Crystal  Symmetry  System  Theory  Remark  Result  measured
Pb2ZnSSe2  Cm  -  HSE06@PBE  -  theoretical electronic band gap 1.65 eV  -
beta-BiI  -  +1% [100] uniaxial strain  PET-OMat-S+D3(BJ) (machine-learned potential)  -  V/N 39.5 Å³ per atom  unstrained BiI (C2/m): volume 39.78 Å³/atom (diffraction)
PdTi2TaSi4  Pmmm  at 5 gigapascals  PBEsol  -  lattice constant a 3.641 angstrom; cell length b 4.277 angstrom; unit cell dimension c 7.188 angstrom; density 7.350 g/cm3; average distance from each atom to its closest neighbor 2.541 angstrom; d_min(Si–first shell) 2.522 angstrom  -
Sn2MgTeO6  Fm-3m  -  PBEsol  -  enthalpy of formation -1.41 eV per atom  -
MoKAsCl2  P-6m2  -  PET-OMat-S (machine-learned potential)  -  lowest zone-centre optic mode frequency (negative when imaginary) 75.22 cm⁻¹  -
FeSi-type RuSi  P213  -  HSE06@PBE  doubtful: the step to a band edge, which was taken from another method's bands, may not hold here  theoretical minimum direct band gap 0.418 eV  band gap 0.31 eV (activated resistivity)
B4N3P  Amm2  -  vdW-DF-cx  -  theoretical minimum direct band gap 1.149 eV  -
B3 BeS  -  -  PBEsol  -  enthalpy of formation -1.10 eV per atom  formation enthalpy -55.8 kcal/mol (298 K)
D019 Al3Y  P63/mmc  -2.4% equibiaxial strain in (0001)  LDA  doubtful  total energy per atom referenced to zero strain 11.07 meV/atom  -
α-AlLiO2  -  -0.5% equibiaxial strain in (0001)  rigid-ion Morse (force field)  without LO-TO splitting  highest-frequency Γ mode without LO–TO splitting 854 cm⁻¹  -
hexagonal VBaSe3  P63/mmc  FM  PBE  -  V/N 25.5 Å³ per atom  VBaSe3 (P63/mmc): volume 24.87 Å³/atom (diffraction)
AlB3N4  Imm2  at 3 gigapascals  HSE06@PBE  -  theoretical electronic band gap 3.64 eV  -
TiYSi  P4/nmm  -  r2SCAN  -  mean density of states in a window of roughly ±0.2 eV centred on E_F 0.927 states/eV per atom  -
Mg2Cd2TeSe3  R3m  -  PBEsol  -  bulk elastic modulus 46 GPa  -
Ge2As2Te5  P-3m1  at 1.5 gigapascals  rev-vdW-DF2  -  theoretical minimum direct band gap 0.179 eV  -
Al2O3  Pna21  -2% equibiaxial strain in (001)  r2SCAN  -  orientationally averaged effective hole mass (harmonic average) 2.439 mₑ; total energy per atom referenced to zero strain 10.81 meV/atom; mean biaxial stress (tension positive) -9.843 GPa  -
ReWS3Se  -  isolated sheet  LDA  -  mean density of states in a window of roughly ±0.2 eV centred on E_F 0.530 states/eV per atom  -
Pb2SSe  R-3m  -  PBE  -  theoretical electronic band gap 0.46 eV  PbS0.5Se0.5 (alloy, Fm-3m): band gap 0.33 eV (300 K)
Zr2S3Se  P3m1  -  PBE+D3(BJ)  -  orientationally averaged effective hole mass (harmonic average) 0.301 mₑ  -
GaB2As3  P3m1  -  HSE06  -  theoretical electronic band gap 0.84 eV  -
IrRu  P-6m2  -  PBE  -  lowest zone-centre optic mode frequency (negative when imaginary) 161.5 cm⁻¹  -
CrI2  P21  -  SCAN  doubtful  orientationally averaged effective hole mass (harmonic average) 2.105 mₑ  -
orthorhombic CrLaO3  -  FM  PBEsol+U  -  largest local magnetic moment (spin contribution) 2.937 Bohr magnetons  CrLaO3 (Pnma): ordered moment 2.45 μB (for Cr, 4.2 K)
NiCoFe2  R3m  -  EAM (force field)  without LO-TO splitting  highest-frequency Γ mode without LO–TO splitting 293 cm⁻¹  -
Y2O3  R-3c  -  r2SCAN  doubtful: it includes the strain energy of another functional's geometry  enthalpy of formation -3.83 eV per atom  Y2O3 (C): formation enthalpy -1905.3 kJ/mol (298 K)
Mg3Si2GeSb6  P31m  -  MACE-MPA-0 (machine-learned potential)  -  bulk elastic modulus 37 GPa  -
NaLi2CuZrSe4  P-42m  -  PBE  -  density 3.487 g/cm3; average distance from each atom to its closest neighbor 2.602 angstrom; lattice constant a 6.413 angstrom; unit cell dimension c 5.878 angstrom; average of the 4 shortest interatomic distances from the Zr site 2.517 angstrom  -
NbLiO3  P4mm  -  GW (G₀W₀@PBE)  -  theoretical electronic band gap 3.38 eV  NbLiO3 (trigonal, R3c): band gap 4.2 eV (single crystal)
Ga2AlBN4  Pm  -3% biaxial strain in the (001) plane  PBE  doubtful  orientationally averaged effective hole mass (harmonic average) 0.603 mₑ  -
CoPdSi4  R-3m  -  LDA  -  theoretical electronic band gap 0.00 eV  -
MoWC2  Pmm2  -  PBE  -  V/N 10.4 Å³ per atom  -
AuCl  -  isolated sheet, at the lattice parameters of AuBr  PBE  -  orientationally averaged effective hole mass (harmonic average) 0.579 mₑ  -